Simulation summary

- V3O5 (Cc): r²SCAN+U largest atomic moment 1.44 μB, magnetisation 0.73 T, lead of parallel spins over the best other order 15 meV per magnetic atom; vs measured: V3O5 (P2/c): ordered moment = 1.28 μB (for V, the largest among four V sites, at 1.5 K, by neutron diffraction, on a powder)
- FeHf(BO3)2 (P-1): GGA-PBE largest atomic moment 3.40 μB, magnetisation 0.00 T, lead of parallel spins over the best other order -2 meV per magnetic atom